First-principles data

* Rb2Ti2O5 (rubidium dititanate) (P4/nmm): r²SCAN magnetic moment per atom 0.0 μB/atom
* FeNi2 (P-3m1): r²SCAN magnetic moment per atom 1.4 μB/atom [measured: FeNi2 (alloy, Fm-3m): saturation moment per atom = 1.444 μB (2 K, SQUID)]
* TlAs (P4/nmm): r²SCAN+rVV10 magnetic moment per atom 0.0 μB/atom
* Sn4Cd3PbLi8S15 (Pm): r²SCAN magnetic moment per atom 0.0 μB/atom
* Mg3LuCaLiN4 (P1): r²SCAN magnetic moment per atom 0.0 μB/atom
* cesium rhodium telluride CsRh14Te2 (P4/mmm): r²SCAN+rVV10 magnetic moment per atom 0.0 μB/atom
* Hf2N2Te (P-3m1): r²SCAN magnetic moment per atom 0.0 μB/atom
* ScZr11N16 (Cm): r²SCAN magnetic moment per atom 0.0 μB/atom
* Sc4Zr2Cu8Be12Zn3 (I4/mmm): DFT-LDA magnetic moment per atom 0.0 μB/atom
* Mg2As2O7 (magnesium pyroarsenate) (C2/c): r²SCAN magnetic moment per atom 0.0 μB/atom
* Ti6WO15 (P21/m): r²SCAN+rVV10 magnetic moment per atom 0.0 μB/atom
* TlSbSi2Se6 (C2/c): r²SCAN+rVV10 magnetic moment per atom 0.0 μB/atom
* Hf2Tl3BBi2 (P-3m1): r²SCAN+rVV10 magnetic moment per atom 0.0 μB/atom
* potassium lanthanum fluoride K3LaF6 (P21/c): r²SCAN magnetic moment per atom 0.0 μB/atom
* FeGa(AsO4)2 (C2/m): r²SCAN+U magnetic moment per atom 0.0 μB/atom
* barium palladium carbide Ba2PdC4 (I4/mmm): r²SCAN magnetic moment per atom 0.0 μB/atom
* RbCa23Zr3TaO32 (Amm2): r²SCAN magnetic moment per atom 0.0 μB/atom
* magnesium gallium oxide Mg5Ga2O8 (Immm): HSE magnetic moment per atom 0.0 μB/atom
* mercury zinc oxide HgZnO2 (R-3m): HSE magnetic moment per atom 0.0 μB/atom
* lanthanum platinum germanide La2PtGe (P21/m): r²SCAN magnetic moment per atom 0.0 μB/atom
* strontium lead copper sulfide Sr2Pb5Cu2S8 (Cccm): r²SCAN magnetic moment per atom 0.0 μB/atom
* CsLiMg2O3 (Ama2): r²SCAN magnetic moment per atom 0.0 μB/atom
* Hf11Ti35AlSi (Pm): r²SCAN magnetic moment per atom 0.0 μB/atom
* zinc tungsten oxide Zn3W3O8 (R3m): r²SCAN magnetic moment per atom 0.0 μB/atom
* Ac2KO2N (P-3m1): PBE0 magnetic moment per atom 0.0 μB/atom
* lithium iron oxide Li2FeO2 (P42/nmc): r²SCAN+U magnetic moment per atom 0.0 μB/atom
* AlCuCs2Cl5F (P-1): r²SCAN magnetic moment per atom 0.0 μB/atom
* Cd2As2Te (P2221): r²SCAN magnetic moment per atom 0.0 μB/atom
* Sc6SeS5 (C2/m): r²SCAN magnetic moment per atom 0.0 μB/atom
* Hf (hafnium) (P-62m): r²SCAN (remark: the magnetic order is undecided) magnetic moment per atom 0.0 μB/atom
* MgBeAl2Si2N6 (Pc): r²SCAN magnetic moment per atom 0.0 μB/atom
* AlGaCuRbS4 (C2/c): r²SCAN magnetic moment per atom 0.0 μB/atom